Computed values

LaTaN2O [No. 69], substitutional C impurity at the N site (6-fold site), x_C = 6.25% by GGA-PBEsol (remark: doubtful: the moment doesn't fit the electron count, so bands are partly filled on this k-mesh) -> calculated gap between filled and empty levels 0.000 eV
In3GaSe3S [No. 156], substitutional C impurity at the Ga site, on 1 of 4 sublattice sites by HSE (remark: doubtful: the step to a band edge, which was taken from another method's bands, may not hold here) -> calculated gap between filled and empty levels 0.000 eV
WSSe [No. 6], neutral vacancy on the W sublattice (site 2 of 4), periodic cell with 24 atoms by r²SCAN -> calculated gap between filled and empty levels 0.073 eV
Pt2Se3Te, neutral vacancy on the Te sublattice in a sheet, periodic cell with 24 atoms by GGA-PBEsol -> calculated gap between filled and empty levels 0.000 eV
LiSbSn2O6 [No. 146], neutral antisite Li on the Sn sublattice (site 1 of 2), periodic cell with 30 atoms by r²SCAN -> calculated gap between filled and empty levels 0.000 eV
Al3BiAsSb [No. 156] by GGA-PBEsol -> calculated gap between filled and empty levels 0.000 eV
ZrBeSi (zirconium beryllium silicide) [No. 194], neutral vacancy on the Si sublattice, periodic cell with 24 atoms by HSE (remark: doubtful: the moment doesn't fit the electron count, so bands are partly filled on this k-mesh) -> calculated gap between filled and empty levels 0.000 eV, net spin moment of the cell 0.749 μB, largest spin moment on one atom 0.057 μB
Y2Se2HI [Pmm2], As substituting for Se (10-fold site), 1 in 8 by DFT-LDA -> calculated gap between filled and empty levels 0.000 eV
Mo2S3Se [P-6m2], neutral S vacancy (site 1 of 3), 36-atom cell by rev-vdW-DF2 -> calculated gap between filled and empty levels 0.192 eV
Sr2H3I [P-3m1], Se substituting for I, 1 in 4 by PBE+D3 -> calculated gap between filled and empty levels 0.000 eV
In2PAs [No. 156] by BLYP+D3 -> calculated gap between filled and empty levels 0.198 eV
Be2SiGeAs4 [No. 82], substitutional Sb impurity at the Si site, on 1 of 5 sublattice sites by PBE0 -> calculated gap between filled and empty levels 0.000 eV
NaLaBiI (sodium lanthanum bismuth iodide) [No. 123] by GGA-PBE -> calculated gap between filled and empty levels 0.052 eV
Si8Ge7Sn [No. 8], neutral antisite Sn on the Si sublattice (site 5 of 8), periodic cell with 48 atoms by GGA-PBE -> calculated gap between filled and empty levels 0.116 eV
HgZnSe2 (mercury zinc selenide) [No. 156], substitutional Sb impurity at the Se site (next to 3 Hg and 1 Zn), on 1 of 16 sublattice sites by GGA-PBEsol (remark: doubtful: the moment doesn't fit the electron count, so bands are partly filled on this k-mesh) -> calculated gap between filled and empty levels 0.000 eV
Ga2NAs [No. 115], neutral vacancy on the Ga sublattice, periodic cell with 32 atoms by PBE+D3 -> calculated gap between filled and empty levels 0.000 eV
4H-Ge [P63/mmc], B substituting for Ge (site 2 of 2), 1 in 32 by GGA-PBE -> calculated gap between filled and empty levels 0.000 eV
2H-MoSSe, neutral vacancy on the Se sublattice, periodic cell with 24 atoms by rev-vdW-DF2 -> calculated gap between filled and empty levels 0.195 eV, calculated widest gap near the Fermi level 0.204 eV [expt.: MoSSe (P3m1): optical gap 1.68 eV (film, 1 layer, photoluminescence)]
In2Al3As4Sb [No. 8], neutral Sb self-interstitial, periodic cell with 30 atoms by DFT-LDA -> calculated gap between filled and empty levels 0.000 eV
Li2MgSi [P-43m], neutral Li vacancy (site 2 of 3), 32-atom cell by GGA-PBE -> calculated gap between filled and empty levels 0.000 eV
yttrium hafnate (Y2Hf2O7) [No. 12], neutral vacancy on the Hf sublattice, periodic cell with 33 atoms by HSE -> calculated gap between filled and empty levels 0.428 eV, net spin moment of the cell 4 μB, largest spin moment on one atom 0.800 μB
InGa3Te4 (indium gallium telluride) [No. 156], substitutional Si impurity at the Ga site (site 1 of 6), x_Si = 16.7% by PBE+D3(BJ) -> calculated gap between filled and empty levels 0.000 eV
In4Al2PSb5 [P3m1], neutral Al-on-In antisite (site 1 of 4), 36-atom cell by PBE+D3(BJ) -> calculated gap between filled and empty levels 0.000 eV
Zr3Si3N8 [No. 146], neutral vacancy on the N sublattice (next to 2 Si), periodic cell with 28 atoms by HSE06@PBE -> calculated gap between filled and empty levels 0.870 eV, net spin moment of the cell 1 μB, largest spin moment on one atom 0.101 μB